tetragonal ScZrRuCo in P4mm (+2.4% biaxial strain in the (100) plane, other dimensions held) was studied in TPSS, where its density of states N(E) averaged over approximately E$_{F}$ ± 0.2 eV equals 0.440 states/eV per atom and its mean Fermi velocity ⟨v$_{F}$⟩ equals 3.274 10⁵ m/s.
AuIn3P2Se2 in P-4m2 was studied in DFT (LDA), where its ΔH$_{f}$ equals -0.2 eV/atom.
tetragonal Cs$_{2}$SrF$_{4}$ in I4/mmm was studied in hybrid DFT (HSE06), where its calculated E$_{gap}$ equals 7.6 eV.
tetragonal LuLi$_{2}$GaS$_{4}$ in I$\bar{4}$ was studied in MS-PBEl, where its calculated E$_{gap}$ equals 3.4 eV.
Within hybrid DFT (HSE06), Ca2NiPd in Fm-3m (on the lattice of Ca2PtPd) is found to have a spin polarization near the Fermi level of -33.22 %.
orthorhombic Sr$_{2}$PtAl in Amm2 was studied in DFT (PBEsol), where its bulk modulus B equals 38 GPa.
orthorhombic KCuSe in Cmcm was studied in r2SCAN+D3(BJ)-ATM, where its cell volume per atom equals 33 Å^3/atom. In experiments on KCuSe (P63/mmc), the volume is 24.06 Å³/atom (diffraction).
Within hybrid DFT (HSE06), orthorhombic Rh$_{3}$Pd$_{3}$Zn$_{3}$InGa$_{2}$ in Cmm2 is found to have a cell volume per atom of 14 Å^3/atom.
Within DFT (LDA), 3R-MoSe$_{2}$ in R3m (+1.2% biaxial strain in the (0001) plane) is found to have a cell volume per atom of 20 Å^3/atom.
Ni3InN in Pm-3m was studied in AM05+U, where its density of states N(E) averaged over approximately E$_{F}$ ± 0.2 eV equals 0.393 states/eV per atom.
Within vdW-DF2, BeZnTe2 in Pmn21 is found to have a calculated smallest valence-to-conduction band gap at the same k-point of 1.524 eV.
tetrataenite (NiFe) was studied in DFT (LDA), where its magnetic moment per atom equals 1.4 μ_B/atom. When Fe0.5Ni0.5 (alloy, Fm-3m) is measured, the saturation moment per atom is 1.65 μB (magnetisation).
rhombohedral Zn$_{6}$S$_{3}$Se$_{2}$Te in R3m was studied in DFT (PBEsol), where its cell volume per atom equals 22 Å^3/atom.
Within DFT (PBEsol), tetragonal Ir$_{4}$Ga$_{3}$Al in P4/mmm is found to have a lowest q = 0 optical phonon frequency ν$_{opt}$ (minus sign if imaginary) of 56.50 1/cm.
Fr4SeS5 in Cm was studied in DFT (PBEsol), where its ΔH$_{f}$ equals -0.8 eV/atom.
orthorhombic NaHCl$_{2}$ in Pnnm was studied in r2SCAN+D3(BJ)-ATM, where its mean electronic dielectric constant ε$_{∞}$ equals 2.464 and its mean long-wavelength refractive index equals 1.570.
tetragonal Sc$_{2}$CrAuC in P4/mmm (at 4 GPa) was studied in hybrid DFT (HSE06), where its density of states N(E) averaged over approximately E$_{F}$ ± 0.2 eV equals 0.290 states/eV per atom and its spin polarization near the Fermi level equals -0.35 %.
Within DFT (PBEsol), orthorhombic Zr$_{2}$Co$_{2}$Au in Immm is found to have a bulk modulus B of 167 GPa.
rhombohedral AlB$_{4}$N$_{4}$P in R3m (+3.6% shear strain between [11-20] and [1-100]) was studied in DFT (PBEsol), where its lowest q = 0 optical phonon frequency ν$_{opt}$ (minus sign if imaginary) equals 155.3 1/cm.
rhombohedral Sc$_{2}$N in R$\bar{3}$m was studied in DFT (PBEsol) (remark: without LO-TO splitting), where its highest optical phonon frequency at Γ equals 479 1/cm.
tetragonal Ba$_{2}$ZnAl in P4/mmm was studied in PET-OMat-S (machine-learned potential) (remark: without LO-TO splitting), where its highest optical phonon frequency at Γ equals 155 1/cm.
rhombohedral BaSrLaRuO$_{6}$ in R3 (+3% uniaxial strain along [11-20], other dimensions held) was studied in DFT (r2SCAN) (remark: not the ground state), where its lowest q = 0 optical phonon frequency ν$_{opt}$ (minus sign if imaginary) equals 85.78 1/cm.
monoclinic Mg$_{2}$BeO$_{3}$ in Cc was studied in hybrid DFT (HSE06), where its ΔH$_{f}$ equals -2.7 eV/atom.
tetragonal FeCoSi$_{4}$ in I422 was studied in DFT (PBEsol), where its density of states N(E) averaged over approximately E$_{F}$ ± 0.4 eV equals 0.562 states/eV per atom, its G$_{VRH}$ equals 115.9 GPa, its VRH-averaged elastic modulus E equals 291.0 GPa, its stiffness matrix element C11 equals 377.8 GPa, its stiffness matrix element C12 equals 121.1 GPa and its stiffness matrix element C13 equals 103.5 GPa.
rhombohedral MgSnCl$_{6}$ in R$\bar{3}$ was studied in DFT (r2SCAN), where its conduction-band effective mass equals 0.78 mₑ.
Within PET-OMat-S (machine-learned potential), Ti2NbSn in P4/mmm is found to have a bulk modulus B of 117 GPa.
hexagonal ZrS$_{2}$ in P6$_{3}$mc (-4.5% biaxial strain in the (0001) plane) was studied in r2SCAN+D3(BJ), where its lowest q = 0 optical phonon frequency ν$_{opt}$ (minus sign if imaginary) equals 23.85 1/cm.
Within DFT (r2SCAN), Na5AuO2Te in P4/mmm is found to have a cell volume per atom of 21 Å^3/atom.
Within AM05, tetragonal YNi$_{2}$Zn$_{4}$ in I4/mmm is found to have a calculated E$_{gap}$ of 0.0 eV.
tetragonal Ga$_{6}$P$_{5}$As in P$\bar{4}$m2 was studied in B3PW91, where its calculated E$_{gap}$ equals 2.6 eV.
tetragonal LaAgSi in I4$_{1}$md was studied in optB88-vdW, where its density of states N(E) averaged over approximately E$_{F}$ ± 0.2 eV equals 0.795 states/eV per atom.
MgHfIrZn in F-43m was studied in PET-OMAD-S (machine-learned potential), where its ΔH$_{f}$ equals -0.5 eV/atom.